Simulation summary

AuLiS2 (P1)
functional: PBE
cell volume per atom: 20.3 Å^3/atom

TiCaSrO4 (I4mm)
functional: PBE
cell volume per atom: 13.3 Å^3/atom

Sb2Se3 (Pnma), ε_[001] = -0.5%, uniaxial
functional: PBE+D3(BJ)
cell volume per atom: 26.3 Å^3/atom
measured: unstrained Sb2Se3 (Pnma): volume = 27.09 Å³/atom (diffraction)

1T-PtSe2 (P-3m1), -3% equibiaxial strain in (0001)
functional: rev-vdW-DF2
cell volume per atom: 21.1 Å^3/atom
measured: unstrained PtSe2 (P-3m1): volume = 20.18 Å³/atom (diffraction)

ordered Zr0.75Ti0.25Se2 (Amm2)
functional: PBE
cell volume per atom: 29.5 Å^3/atom

HfOS (P2_13)
functional: PET-MAD-S 1.6+D3(BJ) (machine-learned potential)
cell volume per atom: 15.1 Å^3/atom

ZrTi3O8 (C222)
functional: GFN1-xTB (tight binding)
cell volume per atom: 10.8 Å^3/atom

cubic perovskite BaGeO3, starting from the C2/m structure
functional: r2SCAN
cell volume per atom: 12.0 Å^3/atom

NbTi3O8 (P2/m)
functional: PBE
cell volume per atom: 11.0 Å^3/atom

K3W4O12 (Im-3m), at 16 GPa
functional: r2SCAN
cell volume per atom: 11.7 Å^3/atom

Sn2ZrSiO8 (P3m1)
functional: SevenNet-0 (machine-learned potential)
cell volume per atom: 26.5 Å^3/atom

B1 HfC
functional: PBE
cell volume per atom: 12.5 Å^3/atom

natrite (Na2CO3), -1.2% equibiaxial strain in (001)
functional: LDA
cell volume per atom: 10.5 Å^3/atom
measured: unstrained Na2CO3 (C2/m): volume = 11.39 Å³/atom (110 K, diffraction)

CdSiN2 (R3m)
functional: PBEsol+D3(BJ)
cell volume per atom: 11.8 Å^3/atom

Ge3N4 (I-43d)
functional: PBEsol
cell volume per atom: 11.3 Å^3/atom

W3MoSe8 (Pmm2), -3% uniaxial strain along [010]
functional: PET-OMat-S+D3(BJ) (machine-learned potential)
cell volume per atom: 19.4 Å^3/atom